{"formula": "CrYCsO4", "sg": "Pbcm", "xc": "PBE+U", "a-axis lattice constant [Å]": 14.10, "unit cell dimension b [Å]": 5.603, "c-axis length [Å]": 5.518}
{"formula": "NbLaBa2O6", "sg": "C2/m", "case": "ε_biax = -3% in the (001) plane", "xc": "PBE", "volume [Å^3/atom]": 16.0, "experimental value": "unstrained NbLaBa2O6 (C2/m): volume = 16.10 Å³/atom (diffraction)"}